Computed values

topaz-OH (Al2SiO4(OH)2) (Pnma) by B3LYP => volume 8.3 Å³ per atom
antifluorite Li2S by r2SCAN meta-GGA => volume 15.4 Å³ per atom; vs expt.: volume 15.62 Å³/atom (diffraction)
Y-123 (Ba2YCu3O7) by MS2 => volume 13.2 Å³ per atom; vs expt.: volume 13.28 Å³/atom (diffraction)
KCu3S2 (C2/m) by DFT (PBEsol) => volume 17.2 Å³ per atom; vs expt.: volume 18.23 Å³/atom (diffraction)